| Crystal | Space group | Case | Theory | Remark | Result | lab value |
|---|---|---|---|---|---|---|
| Al4Ir5Hf | No. 123 | ε_[001] = +0.75%, uniaxial | r2SCAN | - | calculated band gap 0.0 eV | - |
| Sn4HfS4Se6 | No. 156 | - | PET-OMat-S+D3(BJ) (machine-learned potential) | - | lowest optical phonon at the zone centre (negative if imaginary) 12.94 cm⁻¹ | - |
| NiYb2BaO5 | No. 71 | ε_[001] = +0.75%, uniaxial | HSE06 | - | longest distance from Ni to its first shell of neighbours 1.859 Å; mean transverse strain -0.200 % | - |
| CdSiP2 | No. 122 | - | HSE06 | - | volume 21 Å³ per atom | - |
| GaNiRhLi | No. 216 | - | PBEsol | - | volume 12 Å³ per atom | - |
| SBr3 | Cm | - | PET-OMAD-S+D3(BJ) (machine-learned potential) | - | energy of formation -0.3 eV per atom | - |
| Mn2NbZr2 | No. 71 | - | BEEF-vdW | - | energy of formation -0.1 eV per atom | - |
| Sc2Sb | No. 129 | - | PBEsol | - | calculated band gap 0.0 eV | - |
| Ni3Si | No. 221 | -2% (110) biaxial strain | HSE06 | - | density of states within about 0.2 eV of the Fermi level 0.309 states/eV per atom; mean Fermi velocity 2.039 10⁵ m/s; energy relative to the unstrained cell 11.60 meV/atom; mean in-plane stress, positive in tension -9.122 GPa | - |
| PdNiZr4Ge2Si2 | No. 8 | - | r2SCAN | - | calculated band gap 0.0 eV | - |
| Zn6S2Te3Se | No. 1 | - | r²SCANh | - | calculated band gap 2.2 eV | - |
| MoRb4S4 | No. 215 | - | PBEsol | - | shear modulus (Hill average) 8.35 GPa; Young's modulus (Hill average) 21.50 GPa; elastic constant C11 31.84 GPa; elastic constant C12 9.42 GPa; elastic constant C44 6.84 GPa; largest spin moment on one atom 1.339 μB | - |
| NiAgS2 | No. 194 | - | PBEsol+SOC | doubtful | density of states within about 0.2 eV of the Fermi level 0.608 states/eV per atom | - |
| Ni3N2 | R-3c | - | LDA | - | density of states within about 0.2 eV of the Fermi level 1.149 states/eV per atom | - |
| Hf6TaZr | No. 38 | - | r2SCAN | - | bulk modulus 112 GPa | - |
| CdGeMg2O4 | No. 25 | constrained to the CdSnMg2O4 lattice | HSE06 | - | calculated smallest direct gap 2.182 eV; median energy of the optical transitions 6.116 eV | - |
| NiSrO3 | No. 186 | -2.25% biaxial strain parallel to (11-20), zero out-of-plane strain | WC | doubtful | hole mass (harmonic mean over directions) 3.219 m_e | - |
| Al5Pt2Ni2Si3 | No. 42 | - | PBEsol | - | energy of formation -0.7 eV per atom | - |
| Mg3P2O8 | No. 64 | -1% (001) biaxial strain | PBEsol | - | energy relative to the unstrained cell 1.788 meV/atom; mean in-plane stress, positive in tension -2.579 GPa | - |
| In2LiTe3I | No. 8 | - | MGGAC | - | calculated band gap 2.3 eV | - |
| NiErO2 | No. 166 | - | MACE-MPA-0 (machine-learned potential) | not the ground state | volume 16 Å³ per atom | - |
| AlCu3Ni3Rh | No. 160 | - | PET-OMat-S (machine-learned potential) | - | volume 12 Å³ per atom | - |
| Bi2Ge3O9 | No. 176 | +0.5% (0001) biaxial strain | r2SCAN | - | lattice constant a 7.029 Å; lattice constant c 9.876 Å; density 6.130 g/cm³; mean distance to the nearest neighbour 1.802 Å; shortest distance from Ge to its first shell of neighbours 1.738 Å; longest distance from Ge to its first shell of neighbours 1.781 Å | unstrained Bi2Ge3O9 (P63/m): a = 7.006, c = 9.786 Å (diffraction) |
| ZnGeO3 | R-3 | - | rigid-ion Morse (force field) | - | volume 10 Å³ per atom | - |
| MoCo3Si5 | I-4m2 | - | r²SCAN+rVV10 | - | density of states within about 0.2 eV of the Fermi level 0.289 states/eV per atom | - |
| CaAg2Se4 | I41/a | - | PBEsol | - | energy of formation -0.5 eV per atom | - |
| Ni2Pt3Ti5Ge5 | No. 5 | external pressure of 10 GPa | HSE06 | - | calculated band gap 1.1 eV | - |
| Sc2SbSe | R-3m | - | PBEsol | - | elastic constant C13 61.49 GPa; elastic constant C33 123.6 GPa; elastic constant C44 66.81 GPa; Poisson's ratio (Hill average) 0.257; longitudinal speed of sound in a polycrystal 5.065 km/s; transverse speed of sound in a polycrystal 2.899 km/s | - |
| Fe3MnS4 | No. 111 | - | r2SCAN | - | volume 20 Å³ per atom | - |
| PtTa8 | No. 139 | - | SevenNet-0 (machine-learned potential) | - | bulk modulus 213 GPa | - |
| wolframite-type MoMnO4 | - | -1.5% (001) biaxial strain | r2SCAN | - | longest distance from Mo to its first shell of neighbours 2.156 Å; strain normal to the (001) plane 1.159 % | - |
| CaCu2SiTe3S | Pc | - | HSE06 | - | calculated band gap 2.2 eV | - |